Calculated properties

| formula | space group | system | theory | remark | result | observed |
|---|---|---|---|---|---|---|
| ScVB4 | Pmmm | - | optB88-vdW | - | calculated electronic band gap 0.00 eV | - |
| MnTe | P63/mmc | +1.5% biaxial strain in the (11-20) plane | PBE+rVV10L | doubtful | N(E) within ~0.2 eV of E<sub>F</sub> 0.309 states/eV per atom | - |
| orthorhombic Ba3 O9 Sn1 Ti2 | Amm2 | - | PBEsol | doubtful | harmonic average of the effective mass of holes over crystal directions 1.168 m_0 | - |
| CdAg6Cl8 | Fm-3m | - | HSE06@PBE | - | calculated electronic band gap 2.54 eV | - |
| tetragonal O5 Ta2 | I4/mmm | P = 20 GPa | HSE06@PBE | - | calculated electronic band gap 3.45 eV | O5 Ta2 (phase not stated) at ambient pressure: band gap = 3.85 eV (crystalline) |
| InGaO<sub>3</sub> II | - | - | mBJ | - | calculated minimum direct energy gap 3.992 eV | InGaO3 (β-Ga2O3 type, C2/m): band gap = 3.3 eV (approximate) |
| trigonal Co1 Ru1 | P3m1 | - | PBEsol | - | theoretical density 11.16 g/cm³; ⟨d<sub>NN</sub>⟩ 2.497 Å; length of lattice vector a 2.614 Å; lattice parameter c 32.18 Å; ⟨d<sub>NN</sub>⟩ (Ru site, 12-fold coordination) 2.577 Å | - |
| tetragonal ordered Sc<sub>0.5</sub>Al<sub>0.5</sub>N | P4/mmm | - | LDA | - | c<sub>33</sub> 434.2 GPa; c<sub>44</sub> 207.3 GPa | - |
| Ba3In2O6 | I4/mmm | +2.4% uniaxial strain along [001] | HSE06 | - | calculated electronic band gap 2.32 eV | unstrained Ba3In2O6 (tetragonal, I4/mmm): band gap = 2.8 eV (powder) |
| rhombohedral ordered AlP<sub>0.5</sub>As<sub>0.5</sub> | R3m | -3.6% biaxial strain parallel to (11-20) | PBEsol | without LO-TO splitting | highest phonon wavenumber at q = 0 (without LO–TO splitting) 447 1/cm | - |
| Cd4Mg3ZnTe8 | I-4m2 | at 1.5 GPa | PBEsol | - | ΔV/V<sub>0</sub> -3.379 % | - |
| tetragonal C2 N1 Nb1 Ti2 | I4mm | - | PET-OMat-S (machine-learned potential) | - | average volume per atom 10.5 Å3/atom | - |
| rhombohedral KAsF<sub>6</sub> | - | +3% [11-20] uniaxial strain | PBE | - | lattice parameter c 7.376 Å; theoretical density 3.030 g/cm³; ⟨d<sub>NN</sub>⟩ 1.914 Å; minimum first-shell distance around F 1.776 Å; largest F–ligand distance in the first coordination shell 1.777 Å; average transverse strain -0.794 % | unstrained KAsF6 (R-3): c = 7.32 Å (single crystal, single-crystal XRD) |
| W2MoSi6 | C222 | -1% biaxial strain in the (001) plane | rev-vdW-DF2 | - | strain energy per atom 3.655 meV atom⁻¹; half-trace of the in-plane stress tensor (compression negative) -4.323 GPa | - |
| rhombohedral Ba2 La1 O6 Ta1 | R-3 | (0001) biaxial strain, ε<sub>∥</sub> = +4.5%, ε<sub>⊥</sub> = 0 | HSE06@PBE | - | calculated electronic band gap 4.89 eV | - |
| orthorhombic As2 Ba1 Ca2 | Cmc2<sub>1</sub> | - | PBEsol | - | length of lattice vector a 4.634 Å; unit-cell parameter b 18.51 Å; lattice parameter c 7.068 Å; theoretical density 4.025 g/cm³; ⟨d<sub>NN</sub>⟩ 3.000 Å | - |
| orthorhombic Ir1 O8 Ru1 W2 | Cmm2 | - | PBEsol | - | average volume per atom 10.8 Å3/atom | - |
| orthorhombic PtSi | Pnma | - | PBEsol | - | length of lattice vector a 5.580 Å; unit-cell parameter b 3.603 Å; lattice parameter c 5.925 Å; theoretical density 12.44 g/cm³; ⟨d<sub>NN</sub>⟩ 2.423 Å | a = 5.577 Å (diffraction, on the paper's own axes), density = 12.394 g/cm³ (MnP type, X-ray density) |
| monoclinic Mo1 Si8 V1 W2 | P2/m | (010) biaxial strain, ε<sub>∥</sub> = +2%, ε<sub>⊥</sub> = 0 | PBE | - | calculated electronic band gap 0.00 eV | - |
| monoclinic ordered Hf<sub>0.75</sub>Zr<sub>0.25</sub>S<sub>2</sub> | C2/m | +1.6% [001] uniaxial strain | PET-OMat-S+D3(BJ) (machine-learned potential) | - | strain energy per atom 2.153 meV atom⁻¹; uniaxial tensile stress (negative in compression) 2.034 GPa | - |
| monoclinic Ge2 Se3 Sn1 | C2/m | - | PBE | - | length of lattice vector a 21.28 Å; unit-cell parameter b 4.095 Å; lattice parameter c 7.136 Å; theoretical density 5.671 g/cm³; ⟨d<sub>NN</sub>⟩ 2.832 Å; conventional-cell β 109.4 deg | - |
| B1 P1 | - | two-dimensional crystal | HSE06 | - | CBM depth below vacuum 4.03 eV | - |
| GeSe2 | - | sheet | PBEsol | - | ⟨d<sub>NN</sub>⟩ 2.551 Å; thickness excluding van der Waals radii 3.019 Å; length of lattice vector a 3.563 Å; ⟨d<sub>NN</sub>⟩ (Ge site, 6-fold coordination) 2.551 Å | - |
| rhombohedral As1 Fe2 I1 Zr2 | R3m | - | r2SCAN | - | calculated electronic band gap 0.89 eV | - |